Computed values

Mg6SiSnGe (Imm2), +1.6% (010) biaxial strain by PBE => elastic strain energy 3.477 meV atom⁻¹, mean biaxial stress (tension positive) 1.608 GPa
ZnC2S4 (P21/c) by rev-vdW-DF2 => N(E) within ~0.4 eV of E_F 0.275 states/eV per atom
HfTiO4 (C2/m), -0.8% (001) biaxial strain by PBEsol => longest Ti bond length in the first coordination shell 1.982 Å, relative change in the (001) interplanar spacing 0.800 %
Pb2SeTe (C2/m), chemically ordered, R-3m by GFN1-xTB (tight binding) => total energy with respect to the C2/m-ordered phase -3.278 meV atom⁻¹
GeSiAs2O (Cc) by SevenNet-l3i5 (machine-learned potential) => G_VRH 13.24 GPa, E_VRH 29.49 GPa, Poisson's ratio (Hill) 0.114, polycrystalline longitudinal sound velocity 2.685 km s⁻¹, speed of sound (shear waves, polycrystal) 1.772 km s⁻¹, Θ_D (elastic) 209.3 K
Sr2IrO2S2 (Imm2) by vdW-DF-C09 => N(E) within ~0.2 eV of E_F 0.437 states/eV per atom, largest atomic spin magnetic moment 0.000 μB
V6AlSiC4 (P-6m2) by PET-MAD-S 1.6 (machine-learned potential) => second-order elastic constant C44 160.1 GPa
ilmenite TiFeO3 by PBE => a-axis length 5.090 Å, lattice constant c 14.10 Å, crystallographic density D_x 4.777 g/cm3, mean nearest-neighbour distance 1.939 Å, shortest Ti nearest-neighbour distance 1.908 Å, longest Ti bond length in the first coordination shell 2.099 Å [expt.: a = 5.087, c = 14.092 Å (ilmenite, powder, hexagonal setting), density 4.7 g/cm³ (ilmenite, from specific gravity)]